First-principles data

Within evGW0@r2SCAN, C54 Al2Ru is found to have a theoretical widest gap near the Fermi level of 1.171 eV and a theoretical gap between filled and empty levels of 1.171 eV. In experiments on it, the band gap is 0.3 eV (polycrystal, 95% dense, Arrhenius fit of resistivity above 500 K).
In substituting for Pt in Pt2Al3 in P-3m1 (8.33% In) was studied in HSE, where its density of states within about 0.4 eV of the Fermi level equals 0.151 states/eV per atom.
Within HSE06+D3(BJ), a neutral sulfur vacancy (site 4 of 4) in ordered Hf0.5Zr0.5NbS4 in C2/m (supercell of 24 atoms) is found to have a density of states within about 0.4 eV of the Fermi level of 0.398 states/eV per atom.
The (11-20) surface of Y2C electride (10.7 Å thick film) was studied in r2SCAN+SOC, where its theoretical band gap equals 0.00 eV. As measured, bulk Y2C (R-3m) has a band gap of 0 eV (metallic, no gap).
Ga6NP5 in P3m1 was studied in HSEsol, where its theoretical widest gap near the Fermi level equals 0.369 eV and its theoretical gap between filled and empty levels equals 0.369 eV.
A neutral C interstitial in AgIn4 in I4/mmm (25-atom cell) was studied in r²SCAN (remark: doubtful), where its density of states within about 0.4 eV of the Fermi level equals 0.366 states/eV per atom.
Within r²SCAN, the (010) surface of TiCo6Al5 in Cmmm (6.0 Å film) is found to have a theoretical band gap of 0.00 eV.
Pd2AsTe in P-6m2 was studied in HSEsol, where its theoretical band gap equals 0.00 eV.
The (100) surface of MgRuGa intermetallic in Amm2 (6.3 Å thick film) was studied in r2SCAN+SOC, where its density of states within about 0.2 eV of the Fermi level equals 0.729 states/eV per atom.
ordered Ge0.25Si0.75 in Pmm2 was studied in HSE, where its theoretical widest gap near the Fermi level equals 0.764 eV and its theoretical gap between filled and empty levels equals 0.764 eV.
Neutral interstitial hydrogen in BaLa2Te4 (barium lanthanum telluride) in Cmcm (supercell of 28 atoms) was studied in r²SCAN, where its largest shift of a host atom equals 0.352 Å.
Within optB88-vdW, AuAgCs2Br5Cl in Fmm2 is found to have a volume of 31.4 Å³/atom.